Calculated properties

When Cu3Mo2O10 (P21/c) is calculated with r2SCAN+U (remark: not an altermagnet, but too close in energy to one to be ranked), the current spin polarization along the optimal direction is 0.00 %, the largest altermagnetic band splitting is 0.00 eV and the mean altermagnetic band splitting is 0.000 eV.
When orthorhombic Ge₂O₆Ti (No. 60) is calculated with r2SCAN+U, the ρ is 5.61 g/cm³ and the ΔE vs. competing phases is 28 meV/atom.
We ran DFT-r2SCAN on the (141) surface of orthorhombic B₄Fe₂Mo (No. 71) and found that its workfunction is 4.61 eV.
We ran DFT-r2SCAN on orthorhombic BLa₂N₃Zn₂ (No. 71) and found that its ρ is 5.90 g/cm³, its ΔE vs. competing phases is 75 meV/atom, its cohesive energy is 5.04 eV/atom and its total DOS at the Fermi energy is 0.09 per eV per atom.
We ran DFT-PBEsol on orthorhombic FeSiTi (No. 62) and found that its mean atomic volume is 12.8 Å^3/atom. Experimentally, FeSiTi (Ima2) has a volume of 13.23 Å³/atom (diffraction).
When Co2Mo2Te2O13 (P1) is calculated with r2SCAN+U+rVV10, the B0 is 38 GPa.
When orthorhombic Cu₂O₃Zn (No. 22) is calculated with r2SCAN+U, the ΔHf is -1.07 eV/atom.
We ran r2SCAN+rVV10 on triclinic B₃CaLaN₆Th (No. 2) and found that its calculated energy band gap is 2.63 eV.
When monoclinic CsFe₃O₆Sr (No. 4) is calculated with r2SCAN+U, the ρ is 4.05 g/cm³ and the ΔE vs. competing phases is -4 meV/atom.
When GdNi3O6 (C2/m) is calculated with r2SCAN+U, the mean atomic volume is 11.6 Å^3/atom.
We ran DFT-r2SCAN on orthorhombic CuTi₂Zr (No. 63) and found that its ρ is 5.97 g/cm³, its ΔE vs. competing phases is 86 meV/atom, its cohesive energy is 4.74 eV/atom and its total DOS at the Fermi energy is 1.06 per eV per atom.
When Ga2Ge3N4 (P21) is calculated with DFT-r2SCAN, the ΔHf is -0.27 eV/atom.